First-principles data

Formula  Symmetry  System  Method  Remark  Result  experiment
ZrCuLi2NaSe4  P-42m  -  rVV10  -  mean electron effective mass 0.86 electron masses  -
orthorhombic LaBCO  -  at 10 GPa  PBEsol  -  volume 13 Å³ per atom  -
β1-trinickel silicide  -  +2% biaxial strain in the (001) plane  r2SCAN  doubtful  density of states within about 0.2 eV of the Fermi level 0.463 states/eV per atom  -
willemite-II trisilicon tetranitride  -  -1.5% biaxial strain in the (111) plane  SCAN  -  energy relative to the unstrained cell 9.426 meV/atom; mean in-plane stress, positive in tension -10.28 GPa  -
rock-salt magnesium monoxide  -  -1.2% biaxial strain in the (111) plane  RPBE  -  theoretical smallest direct gap 4.266 eV  unstrained MgO (magnesia, Fm-3m): band gap 7.8 eV
GaSb2  Pa-3  -  PBE  -  density 6.392 g/cm³; mean distance to the nearest neighbour 2.862 Å; lattice constant a 6.879 Å; mean distance from the Ga site to its 6 nearest neighbours 2.862 Å  -
brookite titanium(IV) oxide  -  -3% biaxial strain in the (001) plane  GFN1-xTB (tight binding)  -  volume 9 Å³ per atom  unstrained TiO2 (Pbca): volume 10.72 Å³/atom (diffraction)
fcc cobalt metal  -  -  PBE  -  net magnetic moment 1.7 μB per atom  saturation moment per atom 1.7 μB (close-packed cubic)